DFT results

| Crystal | Space group | Case | Functional | Remark | Result | lab value |
|---|---|---|---|---|---|---|
| AlB5O | C2/m, no. 12 | - | SCAN | doubtful: it includes the strain energy of another functional's geometry | formation enthalpy -0.6 eV per atom | - |
| Au3AsS3 | R3c, no. 161 | Pb incorporated on the As sublattice (Pb_As), 1/4 substitution | TPSS | doubtful: it includes the strain energy of another functional's geometry | substitution energy E_sub 0.0 eV | - |
| Zn3SO2 | Cmc21 | (110) surface, 15.5 Å film | GGA-PBE | - | surface energy σ 0.5 J m⁻² | - |
| Ge2S3Se | - | sheet | GGA-PBE | - | lattice constant a 3.491 Å; unit cell dimension b 6.036 Å; thickness between the outermost atoms 2.940 Å | - |
| rock-salt rubidium bromide | Fm-3m, no. 225 | - | LDA | - | calculated maximum gap around the Fermi energy 4.004 eV; calculated gap between the highest occupied and lowest unoccupied levels 4.004 eV | band gap = 7.2 eV |
| Fe6Co4NiPd | I4/mmm, no. 139 | - | PW91 | doubtful: it includes the strain energy of another functional's geometry | formation enthalpy 0.0 eV per atom | - |
| Cu2GaAlO4 | P-3m1, no. 164 | - | GGA-PBEsol | - | lattice constant a 2.911 Å; cell length c 11.37 Å | - |
| CdHgS2 | R3m | (11-20) surface, 8.3 Å film | HSE06@PBE | - | calculated band-gap energy 2.0 eV | - |